Simulation summary

- CoSe (cobalt monoselenide) in P63/mmc, No. 194: DFT (PBEsol) volume 13.9 Å³/atom [observed: volume = 15.12 Å³/atom (diffraction)]
- Y2ScGaN4 in P2/m: PET-MAD-S 1.6 (machine-learned potential) lowest ω_opt(Γ) (< 0 if imaginary) -88.58 cm-1
- Zn5MgO6 in P3m1, No. 156, (10-10)-plane biaxial strain: +3%: PET-OMAD-S (machine-learned potential) volume 12.1 Å³/atom
- L12 GaPt3: DFT (PBE) volume 15.3 Å³/atom [observed: GaPt3 (P4/mbm): volume = 14.76 Å³/atom (diffraction)]
- TiZrMn2O6 in R3, No. 146, (0001)-plane biaxial strain: +2.4%: mBJ (remark: not the ground state) maximum atom-resolved spin moment 4.597 μB
- BAlAs2 in Pmn21, No. 31: r2SCAN meta-GGA ρ 4.335 g/cc, mean nearest-neighbour distance 2.168 Å, length of lattice vector a 3.662 Å, b lattice parameter 7.507 Å, cell length c 5.229 Å, ⟨d_NN⟩ (B site, 4-fold coordination) 2.138 Å
- zinc-blende GaSb in F-43m, +0.8% uniaxial strain along [001]: DFT (PBE) (remark: without LO-TO splitting) ω_max(Γ) 216 cm-1 [observed: unstrained GaSb (zinc blende, F-43m): highest zone-centre phonon = 225.6 cm⁻¹ (Raman scattering)]
- Ge2Sc2Te5 in P-3m1, No. 164: rev-vdW-DF2 volume 28.5 Å³/atom
- TaTi3Si8 in Cm, No. 8, +3.6% uniaxial deformation along [010]: DFT (PBEsol) length of lattice vector a 6.953 Å, b lattice parameter 7.413 Å, cell length c 6.888 Å, ρ 5.310 g/cc, mean nearest-neighbour distance 2.519 Å, shortest bond length from Ta to its first coordination sphere 2.617 Å
- ordered Sc0.5Al0.5N in P4/mmm, No. 123: HSE06 hybrid DFT computed band gap E_g 1.83 eV
- rock-salt HfN in Fm-3m: DFT (PBEsol) (remark: without LO-TO splitting) ω_max(Γ) 509 cm-1
- SrPtZnGa in R3m: PET-OMAD-S (machine-learned potential) enthalpy of formation -0.61 eV/atom